compound, symmetry, case, method, remark, calculated E_gap [eV], expt.
Al6GaN3As4, R3m, -, r²SCAN+SOC, -, 0.00, -
Cs2ThCl5I, I4mm, -, hybrid DFT (HSE06), -, 5.14, -
cobalt monoboride, Pnma, applied [001]–[010] shear of +1.5%, DFT (PBEsol), -, 0.00, "unstrained CoB (Pnma): band gap = 0 eV (a metal, no gap)"
barium orthothiosilicate, P2_1/m, -, CAM-B3LYP+SOC, -, 7.06, -
iron hafnium silicide Fe4HfSi3, P4/mmm, "-3% biaxial strain in (001), no Poisson relaxation", hybrid DFT (HSE06), doubtful, 0.45, -
Th3P4-type trizirconium tetranitride, -, -, hybrid DFT (HSE06), -, 1.58, band gap = 1.6 eV (cubic (c-Zr3N4))
AgAl7, Cmmm, on the lattice of CuAl7, DFT (PBEsol), -, 0.00, -
Cs2PbCl2At2, I4/mmm, at 1.5 GPa, DFT (r2SCAN), -, 2.59, -
InGaAl2Sb4, Amm2, -, hybrid DFT (HSE06), -, 0.83, -
Au5Li, P4/mmm, -, WC, -, 0.00, -
AlIn3Te4, I422, -, DFT (PBEsol), -, 0.00, -
CuAgAl2C2O2Cl8, P1, "+1.5% uniaxial strain along [010], other dimensions held", DFT (r2SCAN), -, 3.91, -
scheelite calcium wolframate, -, +1.5% uniaxial strain parallel to [001], hybrid DFT (HSE06), -, 5.84, -
ZrPdGe, P-6m2, -, DFT (r2SCAN), -, 0.00, -
magnesium boronitride, P4/mmm, "(001) biaxial strain, ε = +3%", hybrid DFT (HSE06), -, 0.94, -
Sn2TiS2Se4, P-3m1, -, HSE12s, -, 0.96, -
KCdSbCl6, P312, -, hybrid DFT (HSE06), -, 4.28, -
ScIn2SbTe6, Pm, -, DFT (LDA), -, 0.51, -
caesium hexafluoroosmate(V), R-3m, -, TM, -, 1.50, -
GaAl2N3, I-4m2, -1.5% uniaxial strain along [001], PBE0, -, 5.27, "GaAl2N3 (alloy, P63mc): band gap = 4.87 eV (film, optical transmittance and reflectance)"
IrPt3 intermetallic, P4/mmm, -, N12-SX, -, 0.00, -
magnesium phosphide MgP3, R-3m, -, HSEsol, -, 0.00, -
bismuth gallium oxide BiGaO3, Cm, "(001) biaxial strain, ε = +2%", hybrid DFT (HSE06), -, 3.64, -
NbSO, Pm, -, TM, -, 0.00, -
TiRh2Al3, P4/mmm, +0.75% biaxial strain in the (001) plane, DFT (r2SCAN), -, 0.00, -
rock-salt SrO, Fm-3m, -2.4% biaxial strain in the (110) plane, DFT (r2SCAN), -, 3.62, unstrained SrO (Fm-3m): band gap = 5.77 eV
MoGaOCl4, C2, -, rVV10, -, 0.33, -
Ga2Sb2TeS3Se2, P1, -, GW (G0W0@r²SCAN), -, 2.16, -
Al2SeSI2, P-1, -, optB88-vdW, -, 1.89, -
sodium mercury telluride Na2HgTe2, I4/mmm, -, evGW0@r²SCAN, -, 2.58, -
B5PAsSb3, R3m, -, DFT (r2SCAN), -, 0.67, -
Ga2Al3PBi4, R3m, keeping the Ga2Al3PSb4 lattice, TASK, -, 0.15, -